DFT results

LDA+U predicts that a 2D sheet of LiCrBr4 [P2/m] (3-layer stack) has a VBM depth below vacuum of 6.68 eV.
r2SCAN predicts that a Ta2WMo6(110) slab [C2/m] (8.4 Å thick) has an electron work function of 3.98 eV.
r²SCAN+rVV10 predicts that a CuZrF6(001) slab [C2/m] (12.4 Å thick) (remark: doubtful: it includes the strain energy of another functional's geometry) has a surface energy per unit area of 0.28 J/m^2.
HSE06 predicts that the (100) surface of Ti4Fe [I4/m] (3.5 Å film) has an electron work function of 3.22 eV.
r2SCAN gives a TiVO4(100) slab [Pmma] (3.8 Å thick) (remark: doubtful: the result may have an error that comes from the set-up or the analysis) a highest spin moment of any atom of 0.838 μB.
LDA predicts that a 2D sheet of HfTe [P4/nmm] (2-layer stack) has an electron work function of 3.65 eV.
r2SCAN gives a Mg2Ag3In(10-10) slab [P-3m1] (16.2 Å thick) an electronic DOS in a window of about ±0.2 eV centered on the Fermi energy of 0.292 states/eV per atom.
N12-SX predicts that CsSnSbBr6 [P312] has a calculated E_g^dir of 3.376 eV.
PBEsol+DMFT gives a bismuth substitutional on manganese (Bi_Mn) in full-Heusler MnCo2Al (1 out of 8) a max. long-lived d moment (PM state) of 3.345 μB and a maximum short-time (τ = 0) d-shell moment of 3.545 μB.
LDA (VWN) gives a (001)-oriented film of Zr3Sn (thickness ~10 Å, Pb replacing the outermost Sn atoms) an electronic DOS in a window of about ±0.2 eV centered on the Fermi energy of 1.248 states/eV per atom.
PBEsol predicts that a neutral gallium antisite on the phosphorus site (Ga_P) (site 2 of 5) in In2Ga6P7As [Cm] (32-atom supercell, referenced to the pure elements) (remark: doubtful) has a formation energy E_f of 1.87 eV.
SevenNet-0 (machine-learned potential) gives a neutral Bi-on-P antisite in Ti2PBi [P63/mmc] (32-atom cell, from the pure elements) a formation energy E_f of 2.50 eV.
r²SCAN+SOC predicts that a KInTe2(100) slab [I4/mcm] (4.3 Å thick) has a surface energy per unit area of 0.19 J/m^2.
PBEsol gives an oxygen substitutional on boron (O_B) in NiB [Cmcm] (8.33% O doping) an electronic DOS in a window of about ±0.4 eV centered on the Fermi energy of 0.384 states/eV per atom.
r²SCAN+rVV10 gives manganese on a lattice site (Mn_Ti) (11-fold site) in omega-Ti (1 out of 36) a substitutional energy of 0.53 eV.
LDA predicts that a (010)-oriented film of In5Ge (~8 Å thick) has an electronic DOS in a window of about ±0.2 eV centered on the Fermi energy of 0.473 states/eV per atom.
PBEsol gives a ScZrInGa(110) slab [P4mm] (8.7 Å thick) an electronic DOS in a window of about ±0.2 eV centered on the Fermi energy of 0.917 states/eV per atom.
optPBE-vdW predicts that Pd6Ga6Al2Cd [R-3] has a volume of 17.3 Å^3/atom.
PBEsol predicts that a (001)-oriented film of Ni3Bi2Te2 (thickness: approx. 12 Å, indexing: ordered cell, substitution: As for outermost Bi) has an electronic DOS in a window of about ±0.2 eV centered on the Fermi energy of 0.642 states/eV per atom.
rVV10 predicts that a neutral sulfur monovacancy (V_S) (site 6 of 8) in Zr2WMoS8 [Pm] (24-atom supercell, referenced to the pure elements) has a formation energy E_f of 2.27 eV.
PBEsol predicts that 4H-SiC [P63mc] has a volume of 10.4 Å^3/atom. When SiC (24-layer polytype, R3m) is measured, the volume is 10.37 Å³/atom (diffraction).
EAM (force field) gives an Ag5Cu4(110) slab [I4/mmm] (8.0 Å thick) a surface energy per unit area of 1.18 J/m^2.
r2SCAN predicts that the (10-10) surface of Sc2Co3Si [P63/mmc] (8.6 Å film) has a net spin moment of 0.44 μB per atom.
r2SCAN predicts that a neutral Au vacancy in La4Pt3Au [Pm-3m] (32-atom cell) has an electronic DOS in a window of about ±0.4 eV centered on the Fermi energy of 0.556 states/eV per atom.
PET-OMat-S (machine-learned potential) predicts that As substituting for S in a sheet of HfS2 (1 in 24) has a substitutional energy of 2.63 eV.
r2SCAN predicts that a neutral tungsten antisite on the platinum site (W_Pt) (site 4 of 5) in WRhPt14 [P4/mmm] (supercell of 32 atoms) has an electronic DOS in a window of about ±0.4 eV centered on the Fermi energy of 0.981 states/eV per atom.
LAK predicts that Cu3ScIn2O6 [C2/m] (remark: doubtful: it includes the strain energy of another functional's geometry) has a formation energy per atom of -1.90 eV/atom.
vdW-DF-C09 predicts that HfTi3S2Se4Te2 [Cm] (remark: doubtful) has an electronic DOS in a window of about ±0.4 eV centered on the Fermi energy of 0.356 states/eV per atom.
HSE06 predicts that a FePd3(11-20) slab [R-3m] (6.8 Å thick) (remark: doubtful: the cells may be in different spin or electronic states, so their differences needn't come from the stated change) has an electron work function of 4.43 eV.
PET-OMAD-S (machine-learned potential) predicts that TiNb2Mo5 [I4/mmm] has a volume of 15.8 Å^3/atom.
HSE06 gives Sc6PtCu5 [Cmmm] an electronic DOS in a window of about ±0.4 eV centered on the Fermi energy of 0.519 states/eV per atom.
PBEsol predicts that a neutral aluminum monovacancy (V_Al) (next to 1 Al, 2 As and 4 Sb) in ordered AlAs0.5Sb0.5 [Cm] (supercell of 32 atoms) has an average outward displacement of the defect's nearest neighbors of -0.020 Å and a maximum host-atom displacement of 0.407 Å.